Calculated properties

ordered CdS₀.₈Se₀.₂ (Cm) | r2SCAN | lattice constant a 7.266 Å | b-axis lattice constant 4.195 Å | lattice parameter c 17.31 Å
MgIrGe (P4/nmm) | r2SCAN | lattice constant a 4.102 Å | lattice parameter c 6.111 Å
K₂CaSn₂S₄ (C2/m) | HSE06 | lattice constant a 16.25 Å | b-axis lattice constant 4.061 Å | lattice parameter c 10.69 Å | mass density 2.828 g/cc | ⟨dNN⟩ 2.705 Å | lattice parameter β (conventional cell) 126.3 °
YbCoIn₅ (P4/mmm) | r2SCAN | lattice constant a 4.537 Å | lattice parameter c 7.449 Å; vs measured: a = 4.559, c = 7.433 Å (diffraction)
SrPdAg₄ (P6̄m2), zinc substituting for palladium, 1 in every 6 substituted | r2SCAN | lattice constant a 5.633 Å | lattice parameter c 4.558 Å | avg. dopant–NN distance (6 neighbors) 2.769 Å | ΔV/V (per-atom volumes) 0.258 %
ordered Mn₃Al₉.₅Ga₀.₅ (Cm) | r2SCAN | lattice constant a 12.98 Å | b-axis lattice constant 7.506 Å | lattice parameter c 7.847 Å
CaAl₂Se₄ (Cccm), indium substituting for aluminum, 1 in every 12 substituted | r2SCAN | lattice constant a 6.278 Å | b-axis lattice constant 10.70 Å | lattice parameter c 10.70 Å | avg. dopant–NN distance (4 neighbors) 2.577 Å | ΔV/V (per-atom volumes) 0.936 %
ScZr₂PdCu₂Al₃ (Amm2), gold substituting for palladium, 1 in every 4 substituted | r2SCAN | lattice constant a 4.056 Å | b-axis lattice constant 11.39 Å | lattice parameter c 6.623 Å | avg. dopant–NN distance (9 neighbors) 2.705 Å | ΔV/V (per-atom volumes) 0.452 %
PbCdSe₂ (C2/m), lithium substituting for lead (site 1 of 2), 1 in every 12 substituted | r2SCAN | lattice constant a 7.210 Å | b-axis lattice constant 4.163 Å | lattice parameter c 27.49 Å | avg. dopant–NN distance (6 neighbors) 2.951 Å | ΔV/V (per-atom volumes) -1.435 %
Y₂FeNiGe₄ (Amm2) | r2SCAN | lattice constant a 4.126 Å | b-axis lattice constant 4.145 Å | lattice parameter c 16.56 Å | mass density 6.834 g/cc | ⟨dNN⟩ 2.489 Å | shortest interatomic distance 2.246 Å
Y3IrPtAgIn3 (P3), Fe substituting for Pt, 1 in 6 | PBEsol | lattice constant a 7.640 Å | lattice parameter c 3.787 Å | avg. dopant–NN distance (9 neighbors) 2.947 Å | ΔV/V (per-atom volumes) -0.106 %
HfZr₆In (P6̄m2) | r2SCAN | lattice constant a 6.405 Å | lattice parameter c 5.157 Å
SrAg₂GaSn (I4mm), copper substituting for silver, 1 in every 10 substituted | r2SCAN | lattice constant a 4.643 Å | lattice parameter c 10.83 Å | avg. dopant–NN distance (4 neighbors) 2.551 Å | ΔV/V (per-atom volumes) -1.276 %
Pt₂NiGa (P4/mmm), aluminum substituting for gallium, 1 in every 8 substituted | PBEsol | lattice constant a 3.868 Å | lattice parameter c 3.613 Å | avg. dopant–NN distance (12 neighbors) 2.667 Å | ΔV/V (per-atom volumes) -0.074 %
Ti₆Pb₂O (P3̄m1), bismuth substituting for lead, 1 in every 6 substituted | r2SCAN | lattice constant a 5.981 Å | lattice parameter c 4.808 Å | avg. dopant–NN distance (12 neighbors) 2.998 Å | ΔV/V (per-atom volumes) 0.118 %
Ba₂AgO₃ (Immm) | r2SCAN | lattice constant a 3.748 Å | b-axis lattice constant 4.305 Å | lattice parameter c 13.52 Å
Ag₃AuIn₈ (Ibam) | r2SCAN (remark: doubtful: the k-mesh, or the interpolation on it, may be too coarse) | lattice constant a 9.641 Å | b-axis lattice constant 11.59 Å | lattice parameter c 9.631 Å
GeAs₂Te₄ (R3̄m), antimony substituting for arsenic, 1 in every 8 substituted | r²SCAN+rVV10 | lattice constant a 4.109 Å | lattice parameter c 40.64 Å | avg. dopant–NN distance (6 neighbors) 3.029 Å | ΔV/V (per-atom volumes) 1.506 %
TaNbAsP (Pc), Zr substituting for Ta (site 1 of 2), 1 in 8 | r2SCAN | lattice constant a 4.811 Å | b-axis lattice constant 9.618 Å | lattice parameter c 6.296 Å | avg. dopant–NN distance (6 neighbors) 2.631 Å | ΔV/V (per-atom volumes) 1.043 %
V₄Al₅ (I4/mmm), manganese substituting for vanadium, 1 in every 12 substituted | r2SCAN (remark: doubtful: the cells may be in different spin or electronic states, so their differences needn't come from the stated change) | lattice constant a 8.546 Å | lattice parameter c 3.636 Å | avg. dopant–NN distance (12 neighbors) 2.765 Å | ΔV/V (per-atom volumes) 3.728 %
Pd₃S (Cmcm), antimony substituting for palladium (10-fold site), x_Sb = 8.33% | r2SCAN | lattice constant a 7.314 Å | b-axis lattice constant 5.441 Å | lattice parameter c 6.628 Å | avg. dopant–NN distance (2 neighbors) 2.744 Å | ΔV/V (per-atom volumes) 4.349 %
ZnMoO₄ (C2/m), nitrogen substituting for oxygen (site 3 of 5), 1 in every 16 substituted | HSE06 | lattice constant a 10.27 Å | b-axis lattice constant 9.573 Å | lattice parameter c 6.978 Å | average nearest-neighbor distance at the doped site 1.920 Å | ΔV/V (per-atom volumes) 0.146 %
InSeF (C2/m) | HSE06+D3 | lattice constant a 12.57 Å | b-axis lattice constant 3.877 Å | lattice parameter c 5.910 Å | mass density 5.327 g/cc | ⟨dNN⟩ 2.279 Å | lattice parameter β (conventional cell) 112.8 °
AuAg₁₄Bi (Amm2) | r2SCAN | lattice constant a 9.578 Å | b-axis lattice constant 5.922 Å | lattice parameter c 10.22 Å
IrB2 (Pmmn) | r2SCAN | lattice constant a 3.152 Å | b-axis lattice constant 4.535 Å | lattice parameter c 4.021 Å | mass density 12.36 g/cc | ⟨dNN⟩ 1.924 Å | average distance between Ir and its 8 nearest neighbours 2.208 Å
NaCl-type CdSe, ruthenium substituting for cadmium, x_Ru = 6.25% | r2SCAN | lattice constant a 5.669 Å | avg. dopant–NN distance (6 neighbors) 2.566 Å | ΔV/V (per-atom volumes) -0.865 %
CrS₂ (P3̄m1) | r²SCAN+D3(BJ) | lattice constant a 3.066 Å | mass density 3.999 g/cc | ⟨dNN⟩ 2.288 Å | average distance between Cr and its 6 nearest neighbours 2.288 Å
Ba₃Au₄Cu₂ (C2/m), iron substituting for copper, 1 in every 6 substituted | r2SCAN | lattice constant a 11.91 Å | b-axis lattice constant 4.636 Å | lattice parameter c 9.204 Å | avg. dopant–NN distance (3 neighbors) 2.592 Å | ΔV/V (per-atom volumes) 0.654 %
Y3In3ZrTe8 (R-3m), As substituting for Te (6-fold site), 6.25% As | r2SCAN | lattice constant a 8.632 Å | lattice parameter c 23.58 Å | avg. dopant–NN distance (6 neighbors) 2.973 Å | ΔV/V (per-atom volumes) -3.161 %
CaNb₂Ru₃ (P4/mmm) | r2SCAN | lattice constant a 3.185 Å | lattice parameter c 10.18 Å
BeHgZnS3 (Imm2) | HSE06 | lattice constant a 3.750 Å | b-axis lattice constant 3.758 Å | lattice parameter c 16.72 Å
LaAuO (P4/nmm), nickel substituting for gold, 1 in every 16 substituted | r2SCAN | lattice constant a 4.052 Å | lattice parameter c 7.554 Å | avg. dopant–NN distance (9 neighbors) 3.207 Å | ΔV/V (per-atom volumes) -0.019 %